DFT results

r²SCAN run on AlPdLi2 (No. 216) finished: volume per atom = 14 Å³ per atom [lab value: volume = 13.72 Å³/atom (diffraction)]
r²SCAN run on Zr3AlGeSiSe3 (No. 31) finished: volume per atom = 19 Å³ per atom
r2SCAN+D4 run on GaPt2GeSe8 (No. 12) finished: volume per atom = 23 Å³ per atom
r²SCAN run on GaAlP2 (Pmc21) finished: volume per atom = 20 Å³ per atom
r²SCAN run on AuCu3-type Al3U finished: volume per atom = 20 Å³ per atom [lab value: volume = 19.23 Å³/atom (diffraction)]
HSE run on ordered Mg0.2Zn0.8O (No. 33) finished: volume per atom = 12 Å³ per atom
r2SCAN+rVV10 run on Zn3Ge2Te6 (No. 156) finished: volume per atom = 28 Å³ per atom
r²SCAN run on BeBaGeO4 (No. 159) finished: volume per atom = 14 Å³ per atom
r²SCAN run on TiHf2KN4 (No. 160) finished: volume per atom = 13 Å³ per atom
r²SCAN run on LiY8Cu3P4O8 (P63mc) finished: volume per atom = 15 Å³ per atom
r2SCAN+rVV10 run on Pt4Ge (No. 156) finished: volume per atom = 15 Å³ per atom
GGA-PBEsol run on Nb2S (No. 129) finished: volume per atom = 17 Å³ per atom
r2SCANh run on Bi4Ge5OsO18 (No. 1) finished: volume per atom = 15 Å³ per atom
r²SCAN run on RbRu2O6 (P63/mcm) finished: volume per atom = 16 Å³ per atom
r2SCANh run on Ca23HgSn4O32 (Cmmm) finished: volume per atom = 14 Å³ per atom
HSE run on BeMgF4 (No. 141) finished: volume per atom = 10 Å³ per atom
r²SCAN run on TaRh6Tl5 (Cmmm) finished: volume per atom = 17 Å³ per atom
HSE run on α-Al2O3 (No. 167) finished: volume per atom = 8 Å³ per atom [lab value: volume = 8.47 Å³/atom (diffraction)]
r2SCAN+rVV10 run on NbCa4Li10NaSi4S20 (No. 121) finished: volume per atom = 20 Å³ per atom
r2SCAN+U run on MnZnAs2O7 (No. 14) finished: volume per atom = 12 Å³ per atom
r²SCAN run on SnAl2F8 (No. 13) finished: volume per atom = 13 Å³ per atom
r²SCAN run on Sr9O8S (No. 164) finished: volume per atom = 18 Å³ per atom
r2SCAN+rVV10 run on DyFrSe2 (No. 166) finished: volume per atom = 33 Å³ per atom
r2SCAN+rVV10 run on VNb3AgS8 (No. 160) finished: volume per atom = 19 Å³ per atom
r2SCAN+rVV10 run on BiCs2S2 (No. 7) finished: volume per atom = 38 Å³ per atom
r²SCAN run on Ni4Sr6NaO15 (No. 155) finished: volume per atom = 12 Å³ per atom
r²SCAN run on HfZn2K2SeS4 (No. 15) finished: volume per atom = 24 Å³ per atom
r²SCAN run on Mn4Y3CaSrNaK2O16 (No. 11) finished: volume per atom = 12 Å³ per atom
HSE run on LaBN2 (No. 167) finished: volume per atom = 13 Å³ per atom [lab value: LaBN2 (P-1): volume = 12.64 Å³/atom (diffraction)]
r²SCAN run on SrSiB2O6 (No. 72) finished: volume per atom = 12 Å³ per atom
r²SCAN run on V2NiO4 (No. 74) finished: volume per atom = 10 Å³ per atom
r2SCAN+U run on Al2FeO4 (No. 6) finished: volume per atom = 10 Å³ per atom [lab value: Al2FeO4 (Fd-3m): volume = 9.69 Å³/atom (diffraction)]